Q: What does r2SCAN+D4 give for WS$_2$ (tungsten sulfide) (P-6m2)?
A: The net spin moment is 0.00 μB per atom.

Q: What does r2SCAN meta-GGA give for cubic perovskite CsHgF$_3$?
A: The volume is 19.3 A^3/atom.
Experimentally, it has a volume of 19.09 Å³/atom (diffraction).

Q: What does r2SCAN+rVV10 give for Li$_2$SO$_4$ (P6$_3$/m)?
A: The ρ is 2.15 g/cm³, the signed distance to the hull of all other phases (positive above) is 37 meV/atom and the E$_{coh}$ is 4.57 eV per atom.
Experimentally, Li2SO4 (P21/c) has a density of 2.22 g/cm³ (given as specific gravity).

Task: estimate the r2SCAN meta-GGA result for intermetallic Li$_6$BaPd$_2$ (P6/mmm).
Answer: highest Γ-point phonon frequency without LO–TO splitting 452 cm^-1, lowest optic-mode frequency ω$_{opt}$,min 44 cm^-1 and vibrational frequency of barium moving in phase with its own copies 48 cm^-1

Q: What does r2SCAN meta-GGA give for antiperovskite Li$_3$OCl?
A: The net spin moment is 0.00 μB per atom.

Task: estimate the GGA-PBE result for Re2Co (P63/mmc).
Answer: enthalpy of formation 0.09 eV per atom

Q: What does r2SCAN meta-GGA give for V$_4$MoO$_{13}$ (vanadium molybdenum oxide) (P1) (spin-unpolarized)?
A: The enthalpy of formation is -2.36 eV per atom.

Task: estimate the r2SCAN meta-GGA result for alpha-MoSi2 (I4/mmm).
Answer: computed electronic band gap 0.00 eV

Task: estimate the HSE06 hybrid DFT result for Ra$_2$HfO$_4$ (radium hafnium oxide) (I4/mmm).
Answer: computed electronic band gap 4.79 eV

Q: What does a relaxation time of 10 fs in r2SCAN with spin-orbit coupling give for kesterite Cu$_2$ZnGeTe$_4$?
A: The peak thermoelectric power factor (PF) for holes at 600 K with a constant relaxation time of 10 fs is 12.7 μW/(cm K²).

Q: What does r2SCAN meta-GGA give for CsCON (R-3c)?
A: The volume is 19.0 A^3/atom.

Q: What does G0W0@r2SCAN give for HgCdSiTe4 (P-421m) (start: r²SCAN)?
A: The lowest direct r2SCAN+G0W0 bandgap is 1.98 eV and the direct QP gap minus fundamental QP gap (G_0W_0 from r2SCAN) is 0.00 eV.